First-principles data

Formula & Symmetry & System & Functional & Remark & Result & measured \\
\hline
CaCNSb & R3m & P = 1 GPa & PBE & - & average volume per atom 23 A^3/atom & - \\
HfMoTiN3 & Imm2 & - & SevenNet-0 (machine-learned potential) & - & lowest zone-center optical phonon frequency (negative if imaginary) -99.83 1/cm & - \\
Ge$_2$SiN$_4$ & Pm & +2% equibiaxial strain in (001) & HSE06@PBE & - & theoretical direct gap E$_g$,dir 4.159 eV & - \\
TlAuO & Cmme & - & revPBE & - & theoretical energy gap 0.0 eV & - \\
LaSi$_2$NbO$_8$ & I$\bar{4}$m2 & (100) in-plane biaxial strain of +2.4%, no out-of-plane cell relaxation & PBEsol & doubtful: the k-points may have missed a band edge, or a crossing of bands & m$_e$* 2.69 m0 & - \\
ordered In$_{0.5}$Ga$_{0.5}$P & Cm & P = 1.5 GPa & PBE+D3 & - & directionally averaged hole effective mass (harmonic mean) 0.178 m0 & - \\
zinc-blende InAs & F$\bar{4}$3m & -3% equibiaxial strain in (001) & GFN1-xTB (tight binding) & - & average volume per atom 28 A^3/atom & unstrained InAs (F-43m): volume = 27.79 Å³/atom (diffraction) \\
Heusler LuCu$_2$In & - & - & PBEsol & - & average volume per atom 17 A^3/atom & volume = 17.24 Å³/atom (diffraction) \\
MgCd$_2$ZnS$_4$ & P3m1 & +1.6% strain along the [11$\bar{2}$0] axis, no transverse cell relaxation & LDA & - & theoretical energy gap 1.1 eV & - \\
ordered Sn$_{0.5}$Si$_{0.5}$O$_2$ & I$\bar{4}$ & +1% equibiaxial strain in (110) & PBEsol & - & lowest zone-center optical phonon frequency (negative if imaginary) 114.6 1/cm; mean electronic dielectric constant ε$_∞$ 2.614; n$_{avg}$ (long-wavelength limit, mean over directions) 1.617 & - \\
HfVN$_2$ & P$\bar{6}$m2 & +1.2% equibiaxial strain in (0001) & PBEsol & - & DOS within ~0.2 eV of E$_F$ 0.497 states/eV per atom; Fermi velocity averaged over the Fermi surface 3.211 10⁵ m/s; E(ε) − E(0) 5.256 meV per atom; mean in-plane stress σ$_∥$ (positive = tensile) 6.883 GPa & - \\
Sr$_2$HfTiO$_6$ & Pmm2 & -3% equibiaxial strain in (001) & r2SCAN & doubtful & directionally averaged hole effective mass (harmonic mean) 1.359 m0 & - \\
ordered AlP$_{0.5}$Sb$_{0.5}$ & R3m & +2% equibiaxial strain in (0001) & PBE & without LO-TO splitting & top zone-centre optical mode 404 1/cm & - \\
Li$_6$O$_2$ClI & P4/mmm & - & PBE & - & average volume per atom 13 A^3/atom & - \\
MnVO$_4$ & Cmcm & -3% [100] uniaxial strain & LDA & - & DOS within ~0.4 eV of E$_F$ 0.427 states/eV per atom; spin polarization near the Fermi level -77.23 %; largest local magnetic moment (spin contribution) 1.921 Bohr magnetons; E(ε) − E(0) 5.485 meV per atom; σ$_{uniaxial}$ (tensile > 0) -5.301 GPa & - \\
Mg$_3$PtSe$_2$Te$_2$ & Pmmm & - & MS2 & - & theoretical energy gap 0.0 eV & - \\